Q: What does DFT (PBEsol) give for CaHoPd2 (Fm-3m, no. 225) (ε_biax = +3% in the (001) plane, all other strains zero) (remark: not the ground state)?
A: The total magnetic moment per atom is 0.90 μB/atom.

Q: What does LAK give for CoFe2Ni (P4/mmm, no. 123)?
A: The total magnetic moment per atom is 2.12 μB/atom.

Q: What does DFT (PBEsol) give for CdNi2O4 (Fd-3m, no. 227) (ε_biax = +1.5% in the (110) plane, all other strains zero)?
A: The total magnetic moment per atom is 0.28 μB/atom.

Task: estimate the DFT (r2SCAN) result for murashkoite (FeP) (remark: not the ground state).
Answer: total magnetic moment per atom 0.23 μB/atom

Task: estimate the rSCAN result for CoNiCu2 (P3m1).
Answer: total magnetic moment per atom 0.63 μB/atom

Q: What does SCAN give for O4TiV (I-4m2, no. 119) (starting from the F222 structure)?
A: The total magnetic moment per atom is 0.17 μB/atom.

Task: estimate the DFT (PBEsol) result for EuLaO8P2 (I-4m2, no. 119) (+2% (110) biaxial strain).
Answer: total magnetic moment per atom 0.50 μB/atom

Experiment gives FePt (P4/mmm) a net moment of 1.7 μB/atom.
Q: What does revTPSS give for L10-ordered FePt (remark: not the ground state)?
A: The total magnetic moment per atom is 0.00 μB/atom.

Task: estimate the DFT (PBE) result for Co2NiPAs2 (Cmc21).
Answer: total magnetic moment per atom 0.00 μB/atom

Task: estimate the DFT (PBEsol) result for Li2MnS4Sn (I-42m, no. 121).
Answer: total magnetic moment per atom 0.62 μB/atom

Task: estimate the DFT (PBE) result for CuFeO4Pt2 (C2/m, no. 12) (ε_biax = +3% in the (010) plane, all other strains zero).
Answer: total magnetic moment per atom 0.16 μB/atom

Q: What does DFT (r2SCAN) give for SrAuMnAs2 (I-4m2)?
A: The total magnetic moment per atom is 0.83 μB/atom.